Simulation summary

LDA gives Co3Al2Si (P4/mmm, tetragonal) (compare: elements) a LDA equilibrium volume of 10.65 Å3/atom, a LDA formation energy of -0.679 eV atom⁻¹ and a highest LDA on-site magnetic moment of 0.31 Bohr magnetons.
LDA predicts that CaFe3Al9 (C2/m, monoclinic) (compare: mixture) has a LDA equilibrium volume of 14.34 Å3/atom, a LDA formation energy of -0.333 eV atom⁻¹ and a highest LDA on-site magnetic moment of 1.17 Bohr magnetons.
LDA predicts that CaNiIn4 (Cmcm, orthorhombic) (compare: mixture) has a LDA equilibrium volume of 20.95 Å3/atom and a LDA formation energy of -0.381 eV atom⁻¹. Experimentally, it has a volume of 22.13 Å³/atom (diffraction).